Computed values

crystal  symmetry  case  functional  remark  result  lab value
(001)-oriented SnCl2F2 surface  I4/mmm, #139  -  rev-vdW-DF2  -  γ_surf 0.07 J/m²  -
LiMg2In  Fm-3m, #225  -  r2SCAN  -  formation enthalpy -0.21 eV atom⁻¹  -
TiTe3  P63/mcm, #193  -  rev-vdW-DF2  -  cell volume per atom 28.4 A^3/atom  -
Na2ZrF6  P-1, #2  -  r2SCAN  -  formation enthalpy -3.64 eV atom⁻¹  -
Hf5Sn3H8  P-3m1, #164  -  r2SCAN  -  magnetization M 0.00 Bohr magnetons per atom  -
Cs2Pa6As9  P-31m, #162  -  PBE  -  formation enthalpy -0.83 eV atom⁻¹  -
fourfold vacancy beside Al in HfO2 at Δμ(O) = −2 eV  -  -  VASP (PBEsol, Makov-Payne)  -  thermal ionization energy of the first trapped electron 1.10 eV; relaxation energy E_rel of the first electron 1.21 eV; optical depth of the first trapped electron 2.31 eV  -
CeN  Fm-3m, #225  -  r2SCAN  the magnetic order is undecided  magnetization M 0.34 Bohr magnetons per atom  -
PtSbS  P213  (100) surface  r2SCAN+rVV10  -  ionization energy 5.05 eV  -
YScPd2  Fm-3m, #225  -  PBE  -  density 7.18 g/cc; E_hull (compound itself excluded from the hull) 42 meV per atom; cohesion energy 4.79 eV atom⁻¹; DOS at the Fermi level 0.66 per eV per atom  -
Ba3PdO  R-3, #148  -  r2SCAN+rVV10  -  calculated band gap 0.00 eV  -
Pt2AuCd  R-3m, #166  -  PBE  -  density 17.03 g/cc; E_hull (compound itself excluded from the hull) 89 meV per atom; cohesion energy 3.80 eV atom⁻¹; DOS at the Fermi level 0.54 per eV per atom  -
beta-GaO(OH)  Pmn21, #31  -  r2SCAN  -  calculated band gap 4.09 eV  GaO(OH) (α, orthorhombic, Pnma): optical gap 5.27 eV (direct allowed, sol-gel film on quartz annealed at 300 C, UV-VIS absorption)
Mg2HfNb6O11  P-3m1, #164  -  r2SCAN  -  calculated band gap 0.00 eV  -
(110)-oriented TiCoCuSn surface  F-43m, #216  -  r2SCAN  -  γ_surf 1.50 J/m²  -
SnS containing 10^19.5 Na atoms/cm³, grown at 300 °C and anion richness 1 (0 = anion-poor, 1 = anion-rich)  -  -  Ours   (r2SCAN)  an upper limit  log10 of the number of compensating elementary charges per cm³ 12  -
rhombohedral perovskite LaAlO3  -  gap: HSE06, wavelength: 589, thickness: 500  r2SCAN with independent particles and HSE06's gap  -  ion-clamped dielectric constant within the independent-particle approximation (IPA) 4.09  electronic permittivity 4.51 (perovskite, single crystal, FTIR reflectivity with factorized TO-LO fit)
(112)-oriented Ir3Ga surface  I4/mmm, #139  -  r2SCAN  -  E_vac − EF 5.05 eV  -
(131)-oriented LiHf2Os3Si3 surface  Amm2, #38  -  RPBE  -  adsorption energy of atomic nitrogen at the GGA-RPBE level -1.22 eV  -
(110)-oriented ZrTc2Sb surface  Fm-3m, #225  -  RPBE  -  adsorption energy of atomic nitrogen at the GGA-RPBE level -1.45 eV  -
Pr2O2Te  I4/mmm, #139  -  the free ion's multiplets  -  μ_eff (free f ion, 300 K) 3.6 Bohr magnetons  -
Bi2O2S  Pnnm, #58  -  r2SCAN  -  density 8.87 g/cc; E_hull (compound itself excluded from the hull) -29 meV per atom; cohesion energy 3.68 eV atom⁻¹  -
(111)-oriented LiYPd2 surface  Fm-3m, #225  -  r2SCAN  -  γ_surf 1.10 J/m²  -
CaBi2S4  C2/m, #12  -  r2SCAN+rVV10  -  cell volume per atom 27.6 A^3/atom  -